Computed values

| crystal | space group | system | theory | remark | result | experimental value |
|---|---|---|---|---|---|---|
| orthorhombic silicon monophosphide | - | - | optB86b-vdW | - | cell volume per atom 21 Å³ per atom | volume 20.64 Å³/atom (293 K, diffraction) |
| cesium manganese tribromide | P6₃/mmc | - | LAK | - | single-crystal elastic constant C33 43.6 GPa; single-crystal elastic constant C44 2.6 GPa; single-crystal elastic constant C66 10.4 GPa | C33 39.3 GPa (single crystal, 298 K, ultrasonic phase comparison), C44 2.9 GPa (single crystal, 298 K, ultrasonic phase comparison) |
| lanthanum orthophosphate | P2₁/c | structure from r2SCAN relaxation | HSE06 with spin-orbit coupling | - | computed minimum vertical gap between the valence and conduction bands 7.61 eV | optical gap 8.0 eV (host exciton creation energy near 10 K) |
| C15 LaIr₂ | - | - | optB88-vdW | - | unit-cell edge length a 7.745 Å | a = 7.688 Å (C15 Cu2Mg type) |
| Co₂TiSi | Fm3̄m | - | LAK | - | unit-cell edge length a 5.790 Å | a = 5.743 Å |
| Ru2VGe | Fm-3m | - | r²SCAN+D3 | - | spin moment per V atom 1.03 μB | - |
| Laves phase CsBi₂ | Fd3̄m | - | r²SCAN+rVV10 | - | unit-cell edge length a 9.688 Å | a = 9.746 Å (C15) |
| Sr2(VO)3(SeO3)5 | Pnma | - | DFT (PBE) | - | computed energy band gap 1.2 eV | - |
| yttrium disilicide | P6/mmm | - | revPBE+D3 | - | cell volume per atom 18 Å³ per atom | volume 17.71 Å³/atom (diffraction) |
| Cu₂MnAl Heusler alloy | Fm3̄m | - | rVV10 | - | enthalpy of formation -0.1 eV/atom | - |
| α-KLuW | - | - | r²SCANh | the highest of several in any direction | zone-centre longitudinal optic mode frequency 963 cm^-1 | - |
| cadmoselite (cadmium(II) selenide) | - | - | BEEF-vdW | - | polycrystalline shear modulus G 13.6 GPa; isotropic modulus of elasticity E 36.7 GPa; aggregate Poisson's ratio 0.352; single-crystal elastic constant C11 60.3 GPa; single-crystal elastic constant C12 34.4 GPa; single-crystal elastic constant C13 28.4 GPa | shear modulus 15 GPa (polycrystal, 298 K), Young's modulus 50 GPa, Poisson's ratio 0.37, C11 74 GPa (hexagonal, class 6mm), C12 45.2 GPa, C13 39.4 GPa |
| MnP-type cobalt monophosphide | - | - | MS2 | - | cell volume per atom 11 Å³ per atom | volume 11.66 Å³/atom (diffraction) |
| disodium telluride | Fm3̄m | - | DFT (r2SCAN) | - | enthalpy of formation -1.1 eV/atom | formation enthalpy -84 kcal/mol (298 K) |
| alpha-thorium dicarbide | - | - | rVV10 | - | unit-cell edge length a 6.813 Å; unit cell dimension b 4.282 Å; cell parameter along the c axis 6.806 Å; β angle 103.43 ° | a = 6.691, b = 4.231, c = 6.744 Å (monoclinic C2/c, powder, on the paper's own axes) |
| BiCu₃O₂(SeO₃)₂Cl francisite | - | - | HSE06+D3 | - | cell volume per atom 14 Å³ per atom | volume 14.73 Å³/atom (diffraction) |